Calculated properties

TiSiC2 [P1], neutral Si vacancy (site 2 of 4), 48-atom cell / revPBE (remark: doubtful: the moment doesn't fit the electron count, so bands are partly filled on this k-mesh) / net spin magnetisation per cell: 1.412 μB / largest single-site spin moment (m_max): 0.225 μB
CHf4N2 [I4/mmm], (100) surface, slab thickness = 8.9 Å / LDA / D(E) averaged from about 0.2 eV below to about 0.2 eV above EF: 0.407 states/eV per atom
Te (tellurium), (0001)-oriented film, ~12 Å thick / PBEsol / VBM depth below vacuum: 5.25 eV
zinc-blende copper(I) chloride, (110) surface, slab thickness = 7.7 Å / PBE / computed energy band gap: 1.72 eV; vs experiment: bulk CuCl (F-43m): band gap = 3.4 eV
monoclinic Li2ZrO3 [C2/c], (010) surface, 4.5 Å film / BLYP / VBM depth below vacuum: 4.29 eV
hexagonal nickel(II) sulfide / LDA / D(E) averaged from about 0.4 eV below to about 0.4 eV above EF: 0.690 states/eV per atom
BiSbSeTe2 [R3m] / PBE / computed direct band gap: 0.218 eV
Br3Cl3Cs2Ti [R3m] / r2SCAN+rVV10 / me*: 2.47 m0
S3SeSnTi [P3m1], neutral Sn interstitial (Sn_{i}), simulation box of 24 atoms / r2SCAN (remark: doubtful: the moment doesn't fit the electron count, so bands are partly filled on this k-mesh) / computed ε(lowest unoccupied) − ε(highest occupied): 0.000 eV
tungsten ruthenium iridium oxide (WRuIr2O8) [Cmmm], neutral vacant Ir site (Va_{Ir}), simulation box of 24 atoms / r2SCAN / D(E) averaged from about 0.4 eV below to about 0.4 eV above EF: 0.359 states/eV per atom
B2 PdCu [Pm-3m], (110) surface, 10.7 Å film / MACE-MPA-0 (machine-learned potential) / surface energy per unit area: 1.35 J m⁻²
hafnium zirconium sulfide (HfZrS4) [C2/m], free-standing 2D crystal, 2-layer stack / PBE+D3(BJ) / electron affinity: 5.30 eV
titanium cobalt nickel silicide (TiCoNiSi6) [P3m1], Ge atom occupying a Si lattice site (Ge_{Si}) (next to 3 Co, 6 Si and 1 Ti), 1/24 substitution / PBE / cell parameter a: 3.701 Å / unit-cell edge length c: 10.88 Å / ⟨d⟩ from the doped site to its 10 NNs: 2.619 Å / atomic volume change ΔΩ/Ω0: 0.630 %
Cr2F5 (chromium(II,III) fluoride) [C2/c], neutral Cu interstitial (Cu_{i}), simulation box of 28 atoms / PBEsol / net spin magnetisation per cell: 29 μB / largest single-site spin moment (m_max): 2.959 μB
strontium aluminum silicide (SrAl2Si2) [P-3m1], (10-11) surface, slab thickness = 13.1 Å / PBE+D3 (remark: doubtful) / D(E) averaged from about 0.2 eV below to about 0.2 eV above EF: 0.062 states/eV per atom
hafnium titanium sulfide (HfTiS6), free-standing 2D crystal / PET-OMat-S (machine-learned potential) / highest Γ-point phonon frequency of the simulation cell: 547.8 1/cm / mixing energy relative to isostructural HfS3 and TiS3 sheets: 12.05 meV per atom
CGeSi2 [R3m] / LDA / D(E) averaged from about 0.2 eV below to about 0.2 eV above EF: 0.193 states/eV per atom
scandium yttrium oxide (ScYO3) [C2/m] / RPBE (remark: doubtful: it includes the strain energy of another functional's geometry) / formation energy per atom: -3.28 eV/atom
cadmium mercury zinc sulfide (CdHgZn2S4) [P3m1], (11-20) surface, slab thickness = 10.0 Å / vdW-DF-cx / VBM depth below vacuum: 5.72 eV
titanium tin sulfide (Ti2Sn3S10) [C2/m] / PBE+D3(BJ) / mean interlayer d-spacing: 5.699 Å
Na3Li3Bi2 intermetallic [P-6m2], Se atom occupying a Bi lattice site (Se_{Bi}) (next to 2 Li and 9 Na), 1/6 substitution / revPBE+D3(BJ) (remark: doubtful: it includes the strain energy of another functional's geometry) / ΔE_sub: -1.17 eV
ilmenite magnesium titanate, neutral vacant Ti site (Va_{Ti}), simulation box of 40 atoms / r2SCAN / net spin magnetisation per cell: 4 μB / largest single-site spin moment (m_max): 0.636 μB
mercury zinc sulfide (HgZnS2) [P3m1], (11-20) surface, slab thickness = 7.9 Å / HSE06@PBE / computed energy band gap: 2.50 eV
AgCuAl [R3m], (11-20) surface, 4.3 Å film / PBE / D(E) averaged from about 0.2 eV below to about 0.2 eV above EF: 0.636 states/eV per atom